Calculations on ordered Ga0.25Al0.75N (#6) (Pm order with 42% unlike pairs) with DFT-PBEsol yield a unit cell dimension a of 5.418 Å, a b-axis lattice constant of 3.130 Å, a c lattice constant of 10.09 Å, a mass per unit volume of 4.014 g/cc and a nearest-neighbor distance averaged over all atoms of 1.897 Å.
Calculations on spinel CdIn2O4 (Fd-3m) with DFT-PBEsol yield a unit cell dimension a of 9.180 Å, a mass per unit volume of 6.974 g/cc, a nearest-neighbor distance averaged over all atoms of 2.184 Å, a shortest Cd–neighbor distance in the first coordination shell of 2.195 Å and a longest Cd–neighbour distance in the first coordination sphere of 2.195 Å. Measurements on it find a = 9.167 Å (spinel) and a density of 6.92 g/cm³ (spinel, powder).
With DFT-PBEsol, we obtain for NiSi (Pmmn) a unit cell dimension a of 2.945 Å, a b-axis lattice constant of 3.281 Å, a c lattice constant of 4.678 Å, a mass per unit volume of 6.376 g/cc, a nearest-neighbor distance averaged over all atoms of 2.334 Å and a shortest Ni–neighbor distance in the first coordination shell of 2.334 Å. Experiment gives it a = 3.021 Å (synchrotron powder XRD, on the paper's own axes). Experiment gives NiSi (B31 (MnP type), Pnma) a density of 5.86 g/cm³.
With DFT-PBEsol, we obtain for Sn4GeSeTe4 (#160) (+1.2% biaxial strain in the (0001) plane) a unit cell dimension a of 4.390 Å, a c lattice constant of 52.96 Å, a mass per unit volume of 6.408 g/cc, a nearest-neighbor distance averaged over all atoms of 3.008 Å, a shortest Ge–neighbor distance in the first coordination shell of 2.935 Å and a longest Ge–neighbour distance in the first coordination sphere of 2.983 Å.
With DFT-r2SCAN, we obtain for MgCdGeSiO6 (#146) (+1.5% biaxial strain in the (0001) plane) a unit cell dimension a of 5.023 Å, a c lattice constant of 14.09 Å, a mass per unit volume of 5.395 g/cc, a nearest-neighbor distance averaged over all atoms of 1.886 Å, a shortest Mg–neighbor distance in the first coordination shell of 2.060 Å and a longest Mg–neighbour distance in the first coordination sphere of 2.224 Å.
Calculations on Al3V3N8 (#166) (-1.5% biaxial strain in the (0001) plane) with DFT-PBE yield a unit cell dimension a of 5.729 Å, a c lattice constant of 14.26 Å, a mass per unit volume of 4.250 g/cc, a nearest-neighbor distance averaged over all atoms of 1.872 Å, a shortest N–neighbor distance in the first coordination shell of 1.828 Å and a longest N–neighbour distance in the first coordination sphere of 2.020 Å.
With DFT (LDA), we obtain for Cd3Ga2SiO8 (#8) a unit cell dimension a of 17.78 Å, a b-axis lattice constant of 3.106 Å, a c lattice constant of 5.855 Å, a mass per unit volume of 6.570 g/cc, a nearest-neighbor distance averaged over all atoms of 1.921 Å and an interaxial angle β in the conventional cell of 98.46 degrees.
With PBE+U, we obtain for La2VCrO6 (#14) a unit cell dimension a of 5.576 Å, a b-axis lattice constant of 5.634 Å, a c lattice constant of 9.674 Å and an interaxial angle β in the conventional cell of 125.0 degrees.
With DFT-PBEsol, we obtain for TaCu (#166) (+1.5% biaxial strain in the (0001) plane) a unit cell dimension a of 2.801 Å, a c lattice constant of 13.56 Å, a mass per unit volume of 13.21 g/cc, a nearest-neighbor distance averaged over all atoms of 2.780 Å, a shortest Ta–neighbor distance in the first coordination shell of 2.780 Å and a longest Ta–neighbour distance in the first coordination sphere of 2.801 Å.
Calculations on Ba2ZrSnO6 (#123) (at 5 GPa) with DFT-PBEsol yield a unit cell dimension a of 4.126 Å, a c lattice constant of 8.188 Å, a mass per unit volume of 6.916 g/cc, a nearest-neighbor distance averaged over all atoms of 2.219 Å and a mean distance d_avg of the 6 nearest atoms from the Zr site of 2.063 Å.
Calculations on ordered Ta0.5Nb0.5N (#8) (-3% biaxial strain in the (010) plane) with DFT-r2SCAN yield a unit cell dimension a of 16.38 Å, a b-axis lattice constant of 3.367 Å, a c lattice constant of 5.513 Å, a mass per unit volume of 9.891 g/cc, a nearest-neighbor distance averaged over all atoms of 2.043 Å and a shortest Nb–neighbor distance in the first coordination shell of 2.024 Å.
Calculations on Sb2V2P3Cl3 (#25) (at 0.5 GPa) with DFT-PBEsol yield a unit cell dimension a of 3.375 Å, a b-axis lattice constant of 9.004 Å, a c lattice constant of 6.996 Å, a mass per unit volume of 4.254 g/cc, a nearest-neighbor distance averaged over all atoms of 2.373 Å and a shortest Sb–neighbor distance in the first coordination shell of 2.638 Å.
Calculations on Na2BiNbO6 (#146) with DFT-PBEsol yield a unit cell dimension a of 5.580 Å, a c lattice constant of 13.83 Å, a mass per unit volume of 5.930 g/cc and a nearest-neighbor distance averaged over all atoms of 2.055 Å.
Calculations on ordered NbAs0.25P0.75 (#8) (-0.8% biaxial strain in the (100) plane) with DFT-PBE yield a unit cell dimension a of 12.06 Å, a b-axis lattice constant of 3.334 Å, a c lattice constant of 6.735 Å, a mass per unit volume of 6.890 g/cc, a nearest-neighbor distance averaged over all atoms of 2.543 Å and a shortest P–neighbor distance in the first coordination shell of 2.532 Å.
Calculations on Ti3Nb3Al2C4 (#164) with DFT-PBE yield a unit cell dimension a of 3.104 Å, a c lattice constant of 18.92 Å, a mass per unit volume of 5.516 g/cc, a nearest-neighbor distance averaged over all atoms of 2.270 Å, a shortest Nb–neighbor distance in the first coordination shell of 2.165 Å and a longest Nb–neighbour distance in the first coordination sphere of 2.233 Å.
With DFT-r2SCAN, we obtain for TaWMo2 (P2/m) (+1% biaxial strain in the (001) plane) a unit cell dimension a of 2.802 Å, a b-axis lattice constant of 4.535 Å, a c lattice constant of 5.256 Å, a mass per unit volume of 14.07 g/cc, a nearest-neighbor distance averaged over all atoms of 2.747 Å and a shortest Mo–neighbor distance in the first coordination shell of 2.745 Å.
Calculations on GeSi9 (R3m) with DFT-PBEsol yield a unit cell dimension a of 3.859 Å, a c lattice constant of 47.23 Å, a mass per unit volume of 2.662 g/cc and a nearest-neighbor distance averaged over all atoms of 2.356 Å.
Calculations on Hf3Pt (P63/mmc) (at 5 GPa) with DFT-PBEsol yield a unit cell dimension a of 5.879 Å, a c lattice constant of 4.988 Å, a mass per unit volume of 16.25 g/cc and a nearest-neighbor distance averaged over all atoms of 2.875 Å.
With DFT-PBEsol, we obtain for Ba2HfNbO6 (P4/mmm) a unit cell dimension a of 4.117 Å, a c lattice constant of 8.246 Å, a mass per unit volume of 7.629 g/cc, a nearest-neighbor distance averaged over all atoms of 2.219 Å, a shortest Nb–neighbor distance in the first coordination shell of 2.033 Å and a longest Nb–neighbour distance in the first coordination sphere of 2.058 Å.
With DFT-PBEsol, we obtain for Ta2Nb2VN5 (#44) (at 2 GPa) a unit cell dimension a of 3.043 Å, a b-axis lattice constant of 4.299 Å, a c lattice constant of 15.46 Å, a mass per unit volume of 10.98 g/cc, a nearest-neighbor distance averaged over all atoms of 2.119 Å and a shortest V–neighbor distance in the first coordination shell of 2.013 Å.
With DFT-PBEsol, we obtain for NaCl-type NaI (-4.5% uniaxial strain along [111]) a unit cell dimension a of 6.371 Å, a mass per unit volume of 3.859 g/cc, a nearest-neighbor distance averaged over all atoms of 3.186 Å, a shortest I–neighbor distance in the first coordination shell of 3.186 Å, a longest I–neighbour distance in the first coordination sphere of 3.186 Å and a mean strain normal to the load axis of 1.581 %. Experimentally, NaI (Fm-3m) has a density of 3.67 g/cm³ (undoped). Experimentally, unstrained NaI (Fm-3m) has a = 6.46 Å (300 K).
With DFT-PBE, we obtain for NbAl5 (P6322) (+0.8% uniaxial strain along [0001]) a unit cell dimension a of 4.993 Å, a c lattice constant of 9.123 Å, a mass per unit volume of 3.841 g/cc, a nearest-neighbor distance averaged over all atoms of 2.822 Å, a shortest Al–neighbor distance in the first coordination shell of 2.821 Å and a longest Al–neighbour distance in the first coordination sphere of 2.895 Å.
With DFT-PBEsol, we obtain for IrCo3GeSi3 (#146) a unit cell dimension a of 6.379 Å, a c lattice constant of 7.915 Å, a mass per unit volume of 9.394 g/cc, a nearest-neighbor distance averaged over all atoms of 2.344 Å, a shortest Co–neighbor distance in the first coordination shell of 2.332 Å and a longest Co–neighbour distance in the first coordination sphere of 2.819 Å.
With DFT-PBE, we obtain for Li2PtOsO6 (#148) (-1% biaxial strain in the (0001) plane) a unit cell dimension a of 5.085 Å, a c lattice constant of 13.48 Å, a mass per unit volume of 8.170 g/cc, a nearest-neighbor distance averaged over all atoms of 1.913 Å, a shortest Os–neighbor distance in the first coordination shell of 1.924 Å and a longest Os–neighbour distance in the first coordination sphere of 1.924 Å.
With DFT-PBE, we obtain for Ruddlesden-Popper Sr2SnO4 (#139) (+0.75% biaxial strain in the (001) plane) a unit cell dimension a of 4.150 Å, a c lattice constant of 12.60 Å, a mass per unit volume of 5.478 g/cc, a nearest-neighbor distance averaged over all atoms of 2.165 Å, a shortest O–neighbor distance in the first coordination shell of 2.075 Å and a longest O–neighbour distance in the first coordination sphere of 2.075 Å. In the lab, unstrained Sr2SnO4 (I4/mmm) shows a = 4.053, c = 12.6 Å (powder XRD).
Calculations on Re3B (#63) (at 20 GPa) with DFT-r2SCAN yield a unit cell dimension a of 2.855 Å, a b-axis lattice constant of 9.217 Å, a c lattice constant of 7.172 Å, a mass per unit volume of 20.04 g/cc, a nearest-neighbor distance averaged over all atoms of 2.199 Å and a shortest Re–neighbor distance in the first coordination shell of 2.186 Å. In the lab, Re3B (Cmcm) shows a = 2.89, b = 9.313, c = 7.258 Å (diffraction, on the paper's own axes). In the lab, Re3B (Cmcm) at ambient pressure shows a density of 19.4 g/cm³.
With DFT-PBEsol, we obtain for Pb2ZrTiO6 (P4mm) (-1% biaxial strain in the (001) plane) a unit cell dimension a of 3.949 Å, a c lattice constant of 8.602 Å, a mass per unit volume of 8.040 g/cc, a nearest-neighbor distance averaged over all atoms of 2.053 Å, a shortest Ti–neighbor distance in the first coordination shell of 1.763 Å and a longest Ti–neighbour distance in the first coordination sphere of 1.763 Å.
With DFT-PBE, we obtain for Ba2FeNbO6 (Amm2) a unit cell dimension a of 8.423 Å, a b-axis lattice constant of 5.706 Å, a c lattice constant of 5.709 Å, a mass per unit volume of 6.288 g/cc, a nearest-neighbor distance averaged over all atoms of 2.142 Å and a shortest Nb–neighbor distance in the first coordination shell of 1.957 Å.
Calculations on ordered ZnSe0.5Te0.5 (#166) with DFT-PBEsol yield a unit cell dimension a of 3.827 Å, a c lattice constant of 19.38 Å, a mass per unit volume of 6.837 g/cc and a nearest-neighbor distance averaged over all atoms of 2.698 Å.
With DFT-PBE, we obtain for Mn3RuSn4 (#146) (at 4 GPa) a unit cell dimension a of 7.246 Å, a c lattice constant of 8.926 Å, a mass per unit volume of 9.093 g/cc, a nearest-neighbor distance averaged over all atoms of 2.654 Å and a mean distance d_avg of the 13 nearest atoms from the Sn site of 2.949 Å.
With PBE+U, we obtain for Li3Ti2VO6 (#12) a unit cell dimension a of 13.10 Å, a b-axis lattice constant of 2.923 Å, a c lattice constant of 6.059 Å and an interaxial angle β in the conventional cell of 104.2 degrees.
Calculations on CaSn2ZnSe4 (P4mm) (at 1 GPa) with rev-vdW-DF2 yield a unit cell dimension a of 5.091 Å, a c lattice constant of 7.765 Å, a mass per unit volume of 5.435 g/cc, a nearest-neighbor distance averaged over all atoms of 2.741 Å, a shortest Ca–neighbor distance in the first coordination shell of 2.965 Å and a longest Ca–neighbour distance in the first coordination sphere of 2.965 Å.